Computed values

Within DFT (r2SCAN), SnGe$_2$SiTe$_8$ (P$\bar{4}$, #81) is found to have a calculated minimum direct band gap of 0.794 eV.

Within DFT-PBEsol, In$_3$Rh$_2$ (P$\bar{3}$m1, #164) is found to have a density of states N(E) averaged over approximately E$_F$ ± 0.2 eV of 0.643 states/eV per atom, a Voigt–Reuss–Hill shear modulus of 47.74 GPa, a Young's modulus (Voigt–Reuss–Hill average) of 127.8 GPa, an elastic constant C$_{11}$ of 197.3 GPa, an elastic constant C$_{12}$ of 101.8 GPa and an elastic constant C$_{13}$ of 86.96 GPa.

Within PBEsol+D3, AgAuGa2Se4 (P2/m) is found to have a mean atomic volume of 27.3 Å^3/atom.

tetradymite-type Sb2SeTe2 (R-3m) (+2.25% shear strain between [1-100] and [0001]) was studied in optPBE-vdW (remark: without LO-TO splitting), where its highest Γ-point phonon frequency equals 173 1/cm. When unstrained Sb2SeTe2 (rhombohedral tetradymite-type, R-3m) is measured, the highest zone-centre phonon is 168 cm⁻¹ (300 K, polarised micro-Raman).

Within DFT-PBEsol, Si$_5$GeSn$_4$ (I$\bar{4}$m2, #119) is found to have a ΔE$_f$ of 0.14 eV atom⁻¹.

Be$_2$Li$_2$PAs (P4mm, #99) was studied in M06-2X, where its calculated E$_g$ equals 3.60 eV.

Within PET-OMat-S (machine-learned potential), Co3Ga2Al (P4/mmm) is found to have a Voigt–Reuss–Hill shear modulus of 71.77 GPa, a Young's modulus (Voigt–Reuss–Hill average) of 189.0 GPa, an elastic constant C$_{11}$ of 217.3 GPa, an elastic constant C$_{12}$ of 151.1 GPa, an elastic constant C$_{13}$ of 147.2 GPa and an elastic constant C$_{33}$ of 224.1 GPa.

Within PET-OMat-S+D3(BJ) (machine-learned potential), Zn$_2$SSe (Pmc2$_1$, #26) is found to have a κ$_l$,avg (300 K) of 14.79 W/m-K and an isotopically pure lattice thermal conductivity κ$_{pure}$ at 300 K, averaged over x, y and z of 15.41 W/m-K.

Within hybrid DFT (HSE06), SnAlY$_6$C$_2$ (Fm$\bar{3}$m, #225) is found to have a mean atomic volume of 23.2 Å^3/atom.

CsI$_2$ (C2/m, #12) (+2% biaxial strain in (100), no Poisson relaxation) was studied in DFT-PBEsol, where its energy relative to the unstrained structure equals 2.328 meV/atom and its average in-plane stress (tensile positive) equals 0.333 GPa.

vacancy-ordered double perovskite cesium hafnium bromide (Fm$\bar{3}$m, #225) (same cell size and shape as Cs$_2$HfCl$_6$) was studied in PET-OMat-S (machine-learned potential), where its lowest ω$_{opt}$(Γ) (< 0 if imaginary) equals 33.22 1/cm.

Sc2Pd2AgAu (Amm2) was studied in DFT-PBEsol, where its density of states N(E) averaged over approximately E$_F$ ± 0.4 eV equals 0.540 states/eV per atom, its frequency of the highest optical mode at Γ in the computed cell equals 244.6 1/cm and its E$_{mix}$ (ref. ScPdAg and ScPdAu, both I4mm) equals -5.765 meV/atom.